Simulation summary

zincblende magnesium sulfide
functional: PET-OMAD-S (machine-learned potential)
bulk modulus: 56 GPa
experimental value: MgS (Fm-3m): bulk modulus = 78.9 GPa (powder, high-pressure equation of state)

CsCl-type AlIr, (001) in-plane biaxial strain of -1%
functional: r²SCAN
density of states within about 0.2 eV of the Fermi level: 0.253 states/eV per atom
Drude plasma energy (mean over directions): 4.370 eV
Drude plasma energy (in the basal plane): 4.184 eV
Drude plasma energy (along c): 4.721 eV
resistivity times mean free path, ρλ (mean over directions): 22.74 10⁻¹⁶ Ω m²
resistivity times mean free path, ρλ (in the basal plane): 27.47 10⁻¹⁶ Ω m²

CaO (calcium oxide)
functional: GGA-PBEsol
Poisson's ratio (Hill average): 0.219
longitudinal speed of sound in a polycrystal: 8.051 km/s
transverse speed of sound in a polycrystal: 4.831 km/s
elastic Debye temperature: 667.4 K
experimental value: Poisson's ratio = 0.212 (rock salt, 298 K, Hill average of single-crystal constants, ultrasonic pulse), longitudinal speed of sound = 8.15 km/s (rock salt, polycrystal), transverse speed of sound = 4.92 km/s (rock salt, 298 K, Hill average of single-crystal constants, ultrasonic pulse), Debye temperature = 671 K (300 K, from elastic constants)

bct indium, +3% strain along [100], no Poisson relaxation
functional: r²SCAN
remark: doubtful
energy relative to the unstrained cell: 2.508 meV/atom

LaCuSb2 (P4/nmm)
functional: GGA-PBEsol
shear modulus (Hill average): 34.96 GPa
Young's modulus (Hill average): 90.64 GPa
elastic constant C11: 128.8 GPa
elastic constant C12: 48.36 GPa
elastic constant C13: 60.46 GPa
elastic constant C33: 82.49 GPa

NaSrSb (P-62m)
functional: GGA-PBEsol
formation energy: -0.84 eV per atom

cubic calcium fluoride, under 8 GPa
functional: PET-OMat-S (machine-learned potential)
mean lattice thermal conductivity at 300 K: 15.23 W/(m K)
mean lattice thermal conductivity at 300 K with a single isotope of each element: 15.36 W/(m K)
experimental value: CaF2 (Fm-3m) at ambient pressure: thermal conductivity = 9.7 W/(m K) (Kodak Irtran 3)

C (Fd-3m), +0.8% biaxial strain in the (001) plane
functional: PBE0
computed band gap: 5.79 eV
experimental value: unstrained C (diamond, Fd-3m): band gap = 5.47 eV (300 K)

6H-silicon carbide, uniaxial [0001] strain of -0.8%
functional: GGA-PBEsol
mean transverse strain: 0.079 %

B1 lead selenide, uniaxial [001] strain of +4.5%
functional: GGA-PBEsol
density: 8.082 g/cm³
mean distance to the nearest neighbour: 3.038 Å
shortest distance from Pb to its first shell of neighbours: 3.038 Å
longest distance from Pb to its first shell of neighbours: 3.186 Å
mean transverse strain: -0.343 %
experimental value: unstrained PbSe (rock salt, Fm-3m): density = 8.3 g/cm³ (300 K)

AlB2N2P (P3m1, no. 156), (0001) in-plane biaxial strain of +1.5%
functional: r²SCAN
lattice constant a: 3.032 Å
lattice constant c: 7.392 Å
density: 3.035 g/cm³
mean distance to the nearest neighbour: 1.659 Å
shortest distance from N to its first shell of neighbours: 1.518 Å
longest distance from N to its first shell of neighbours: 1.572 Å

matlockite-type BaFBr (P4/nmm)
functional: GGA-PBEsol
density: 5.298 g/cm³
mean distance to the nearest neighbour: 2.893 Å
lattice constant a: 4.471 Å
lattice constant c: 7.407 Å
mean distance from the Br site to its 9 nearest neighbours: 3.401 Å
experimental value: density = 4.96 g/cm³ (291 K), a = 4.508, c = 7.441 Å (PbFCl type, single crystal, X-ray diffraction)

RhIrAl2 (P4/mmm)
functional: DFT-LDA
formation energy: -1.04 eV per atom

HgMgS2 (P-4m2, no. 115)
functional: GGA-PBEsol
lattice constant a: 4.112 Å
lattice constant c: 5.652 Å
density: 5.022 g/cm³
mean distance to the nearest neighbour: 2.472 Å
shortest distance from S to its first shell of neighbours: 2.447 Å
longest distance from S to its first shell of neighbours: 2.544 Å

zincblende GeSi (F-43m, no. 216), (001) in-plane biaxial strain of -2.4%
functional: DFT-LDA
remark: without LO-TO splitting
highest zone-center phonon: 432 cm⁻¹
experimental value: Si0.5Ge0.5 (diamond-type random alloy, Fd-3m): highest zone-centre phonon = 490 cm⁻¹ (film, 300 K, Raman scattering)

Al2CuNi (P4/mmm, no. 123)
functional: DFT-LDA
lowest optical phonon at the zone centre (negative if imaginary): 155.8 cm⁻¹

B2GaN2P (P3m1, no. 156), with the lattice vectors of AlB2N2P
functional: GGA-PBE
electron effective mass: 0.41 electron masses

CuAu-ordered GaAlN2 (P-4m2), -0.5% biaxial strain in the (001) plane
functional: PBE+D3
volume: 11.0 Å³ per atom

CrB-type vanadium monoboride
functional: GGA-PBEsol
phonon-limited resistivity at 300 K: 9.1 μΩ cm
experimental value: resistivity = 35 μΩ cm (approximate)

InI (indium(I) iodide) (Cmcm, no. 63)
functional: GGA-PBEsol
remark: without LO-TO splitting
highest zone-center phonon: 88 cm⁻¹

Hf2N4TaZr (I-4m2, no. 119)
functional: r²SCAN
lowest optical phonon at the zone centre (negative if imaginary): 86.49 cm⁻¹

L11 CuPt (R-3m, no. 166), (0001) in-plane biaxial strain of +1%
functional: PET-MAD-S 1.6 (machine-learned potential)
energy relative to the unstrained cell: 2.851 meV/atom
mean in-plane stress, positive in tension: 3.294 GPa

body-centered cubic lithium, (001) in-plane biaxial strain of +1.6%
functional: MEAM (force field)
volume: 22.4 Å³ per atom
experimental value: unstrained Li (Im-3m): volume = 21.63 Å³/atom (293 K, diffraction)

Al2GaN3 (I4/mmm, no. 139)
functional: PET-OMat-S (machine-learned potential)
mean lattice thermal conductivity at 300 K: 20.57 W/(m K)
lattice thermal conductivity across the c axis at 300 K: 22.70 W/(m K)
lattice thermal conductivity along the c axis at 300 K: 16.30 W/(m K)
mean lattice thermal conductivity at 300 K with a single isotope of each element: 20.68 W/(m K)